formula & space group & system & method & remark & result & expt. \\
\hline
Ti3PtSi4 & P21/m & +2.4% uniaxial strain along [100], other dimensions held & DFT-PBE & - & density of states within about 0.4 eV of the Fermi level 0.537 states/eV per atom; energy relative to the unstrained cell 4.076 meV/atom; uniaxial stress, positive in tension 3.766 GPa & - \\
Fe2PtPd & Pmm2 & spins ferromagnetic & DFT-PBEsol & - & density of states within about 0.4 eV of the Fermi level 0.833 states/eV per atom; spin polarisation near the Fermi level -45.57 %; largest spin moment on one atom 2.976 μB & - \\
WGeSi & Pm & +2% biaxial strain in the (001) plane & DFT-PBE & - & density of states within about 0.4 eV of the Fermi level 0.229 states/eV per atom; energy relative to the unstrained cell 16.14 meV/atom; mean in-plane stress, positive in tension 8.621 GPa & - \\
As & P6$_3$/mmc, No. 194 & - & PBE+D3(BJ) & doubtful & density of states within about 0.4 eV of the Fermi level 0.391 states/eV per atom & - \\
HfW3C2 & P63/mmc & -1% biaxial strain in the (0001) plane & DFT (LDA) & - & density of states within about 0.4 eV of the Fermi level 0.701 states/eV per atom & - \\
AlGaNAs & Pm & - & DFT-PBE & - & density of states within about 0.4 eV of the Fermi level 0.089 states/eV per atom & - \\
Ag$_2$NiO$_4$ & I4$_1$/a, No. 88 & - & DFT-PBE & - & density of states within about 0.4 eV of the Fermi level 0.547 states/eV per atom & - \\
Co10Pd5Ni & Pm & +2% uniaxial strain along [001], other dimensions held & DFT-PBEsol & - & density of states within about 0.4 eV of the Fermi level 0.983 states/eV per atom; spin polarisation near the Fermi level -68.18 %; largest spin moment on one atom 1.887 μB; energy relative to the unstrained cell 5.546 meV/atom; uniaxial stress, positive in tension 7.192 GPa & - \\
CdGeAs$_2$ & Amm2, No. 38 & +2% biaxial strain in the (001) plane & RPBE & - & density of states within about 0.4 eV of the Fermi level 0.302 states/eV per atom & - \\
In$_8$AuCuMn$_2$ & P422, No. 89 & -1% uniaxial strain along [110] & DFT-PBE & - & density of states within about 0.4 eV of the Fermi level 0.532 states/eV per atom; spin polarisation near the Fermi level 1.66 %; largest spin moment on one atom 3.352 μB; energy relative to the unstrained cell 0.465 meV/atom; uniaxial stress, positive in tension -0.681 GPa & - \\
RuO2 & Pa-3 & - & WC & - & density of states within about 0.4 eV of the Fermi level 0.558 states/eV per atom & - \\
ReW$_3$S$_2$Se$_6$ & Pm, No. 6 & +1% biaxial strain in the (001) plane & GFN1-xTB (tight binding) & - & density of states within about 0.4 eV of the Fermi level 0.229 states/eV per atom; energy relative to the unstrained cell 2.213 meV/atom; mean in-plane stress, positive in tension 1.657 GPa & - \\
Ni$_3$PtSi$_4$ & Pm, No. 6 & -2.4% biaxial strain in the (001) plane & PW91 & - & density of states within about 0.4 eV of the Fermi level 0.300 states/eV per atom & - \\
Mn$_5$Se$_8$ & C2/m, No. 12 & - & DFT-PBEsol & - & density of states within about 0.4 eV of the Fermi level 0.678 states/eV per atom; spin polarisation near the Fermi level 3.25 % & - \\
NiGe$_2$ & Cmce, No. 64 & +2% biaxial strain in the (001) plane & DFT-PBEsol & - & density of states within about 0.4 eV of the Fermi level 0.383 states/eV per atom; mean in-plane stress, positive in tension 4.732 GPa & - \\
ReV$_3$S$_8$ & P$\bar{6}$m2, No. 187 & at 0.5 GPa & PBE+D3(BJ) & - & density of states within about 0.4 eV of the Fermi level 0.594 states/eV per atom; spin polarisation near the Fermi level -8.66 %; largest spin moment on one atom 0.716 μB & - \\
ZrHf$_5$N$_6$ & P2/m, No. 10 & +1% biaxial strain in the (001) plane & DFT-r2SCAN & - & density of states within about 0.4 eV of the Fermi level 0.281 states/eV per atom; energy relative to the unstrained cell 3.430 meV/atom; mean in-plane stress, positive in tension 4.879 GPa & - \\
WCoP & Pnma, No. 62 & +5.4% shear strain between [001] and [100] & DFT-PBEsol & doubtful: the average over energy may be far from the value at the Fermi level itself, and can even change the other way & density of states within about 0.4 eV of the Fermi level 0.618 states/eV per atom & - \\
Al$_3$In$_3$P$_3$Sb$_2$As & Pmm2, No. 25 & - & DFT-PBE & - & density of states within about 0.4 eV of the Fermi level 0.042 states/eV per atom & - \\
γ-Nb$_5$Si$_3$ & - & -3% biaxial strain in the (11-20) plane & DFT-PBEsol & doubtful: the average over energy may be far from the value at the Fermi level itself, and can even change the other way & density of states within about 0.4 eV of the Fermi level 0.666 states/eV per atom & - \\
Ni$_5$Te$_8$ & C2/m, No. 12 & - & DFT (LDA) & - & density of states within about 0.4 eV of the Fermi level 0.617 states/eV per atom & - \\
ReMoW$_2$S$_8$ & Pmm2, No. 25 & +1.5% uniaxial strain along [100], other dimensions held & GFN1-xTB (tight binding) & doubtful: it relaxed to a cell whose proportions differ from the given one's by over 8% & density of states within about 0.4 eV of the Fermi level 0.210 states/eV per atom; energy relative to the unstrained cell 1.554 meV/atom; uniaxial stress, positive in tension 2.056 GPa & - \\
Al$_3$B$_5$Sb$_8$ & Imm2, No. 44 & - & DFT-PBE & - & density of states within about 0.4 eV of the Fermi level 0.259 states/eV per atom & - \\
L10 PtNi & - & spins ferromagnetic & RPBE & - & density of states within about 0.4 eV of the Fermi level 1.454 states/eV per atom; spin polarisation near the Fermi level -52.90 %; largest spin moment on one atom 0.813 μB & Ni0.5Pt0.5 (alloy, Fm-3m): ordered moment 0.28 μB (for Ni, magnetic diffuse neutron scattering) \\
TiNbW2Co8 & P3m1 & - & vdW-DF-cx & - & density of states within about 0.4 eV of the Fermi level 1.472 states/eV per atom; spin polarisation near the Fermi level -1.88 %; largest spin moment on one atom 0.271 μB & - \\
NiCo$_5$Fe$_6$ & Cmmm, No. 65 & +1% biaxial strain in the (001) plane, other dimensions held & DFT-PBEsol & - & density of states within about 0.4 eV of the Fermi level 0.943 states/eV per atom; spin polarisation near the Fermi level -66.54 %; largest spin moment on one atom 2.739 μB; energy relative to the unstrained cell 3.062 meV/atom; mean in-plane stress, positive in tension 4.273 GPa & - \\
ZnNi$_2$La & P6$_3$/mmc, No. 194 & +1.2% biaxial strain in the (0001) plane & DFT-PBEsol & - & density of states within about 0.4 eV of the Fermi level 0.633 states/eV per atom; energy relative to the unstrained cell 2.146 meV/atom; mean in-plane stress, positive in tension 1.946 GPa & - \\
MoSn3S8 & R-3m & - & DFT-r2SCAN & - & density of states within about 0.4 eV of the Fermi level 0.445 states/eV per atom & - \\
Co$_2$VTiSi$_2$ & Pmn2$_1$, No. 31 & - & DFT-PBEsol & - & density of states within about 0.4 eV of the Fermi level 0.818 states/eV per atom & - \\
Mn$_4$MgS$_6$ & R$\bar{3}$, No. 148 & -3.6% biaxial strain in the (0001) plane, other dimensions held & WC & - & density of states within about 0.4 eV of the Fermi level 0.622 states/eV per atom; largest spin moment on one atom 2.591 μB & - \\
Ni$_3$CoFe$_2$B$_6$ & Amm2, No. 38 & - & revTPSS & - & density of states within about 0.4 eV of the Fermi level 0.408 states/eV per atom; spin polarisation near the Fermi level -5.49 %; largest spin moment on one atom 1.238 μB & - \\
As$_4$SeS & P$\bar{3}$m1, No. 164 & - & r2SCAN+rVV10 & - & density of states within about 0.4 eV of the Fermi level 0.338 states/eV per atom & - \\